DFT results

A statistically disordered mixed crystal of ZrxLu1−xGe2 (x = 0.25) in Cmcm, orthorhombic was studied in DFT (r2SCAN), where its average zirconium–germanium nearest-neighbour (NN) separation equals 2.94 Å and its average lutetium–germanium nearest-neighbour (NN) separation equals 2.97 Å.
the Cu4CdZnSn2S8 (102) surface in P-42m, tetragonal (half a layer of S termination above Cu2CdSnS4, from the bulk band edges) was studied in DFT (r2SCAN), where its electron affinity equals 5.13 eV.
Within hybrid DFT (HSE06), Al(Si) in 8H-SiC in P63mc, hexagonal (Wyckoff position 2b at (1/3, 2/3, 0.75)) (remark: further charges may be stable) is found to have a full width at half maximum of the emission band at room temperature for electron capture at charge 0 of 0.43 eV.
Within DFT (r2SCAN), the Ba2NiIrIn4 (100) surface in Amm2, orthorhombic (half a layer of In termination above BaNi and, on the other side, half a layer of In termination above In and BaIr) is found to have an average surface energy of 0.86 J/m^2 and an isotropic part of the mean tensile surface stress of 0.5 N/m.
Within r²SCAN+rVV10, AgPb4O4Cl in P4/n, tetragonal is found to have a volume per atom of 20.8 Å³ per atom. As measured, it has a volume of 21.02 Å³/atom (diffraction).
Si on Ga's site in Ag2GaAlS4 in I-4 (in the growth that favours it most) was studied in r²SCAN with HSE06 band edges (remark: further charges may be stable), where its defect formation energy at mid-gap equals 0.49 eV.
Within r²SCAN+rVV10 with HSE06 band edges, V(Ag) in BaYAgSe3 in Cmcm, orthorhombic is found to have a (0/-) CTL above the VBM of 0.03 eV and a (0/-) CTL below the CBM of 2.04 eV.
Within hybrid DFT (HSE06), the (100) surface of cubic LaAlO3 in Pm-3m (ending in half a plane of LaO over AlO2, from the bulk band edges) is found to have an ionization energy of 4.75 eV.
Within hybrid DFT (HSE06), Na(Al) in alpha-Al2O3 (remark: further charges may be stable) is found to have a (0/-) CTL above the VBM of 0.76 eV, a (0/-) CTL below the CBM of 7.34 eV, a (-/2-) CTL above the VBM of 1.60 eV and a (-/2-) CTL below the CBM of 6.49 eV.
Within DFT (r2SCAN), neutral V(B) in HoWB4 in Pbam, orthorhombic (Wyckoff site 4h, x = 0.11, y = 0.55, z = 0.5, boron-rich growth) is found to have a defect formation energy without geometry optimisation of 3.78 eV.
The (11-20) surface of Sr3CoIrO6 in R-3c (ending in 2 Sr over 2 O) was studied in DFT (r2SCAN), where its perpendicular relaxation of the outermost strontium atoms away from the slab's central plane equals -0.21 Å.
Ga(Ta) in B-Ta2O5 was studied in hybrid DFT (HSE06) (remark: further charges may be stable), where its (0/-) CTL above the VBM equals 1.10 eV, its (0/-) CTL below the CBM equals 3.60 eV, its (-/2-) CTL above the VBM equals 1.28 eV and its (-/2-) CTL below the CBM equals 3.42 eV.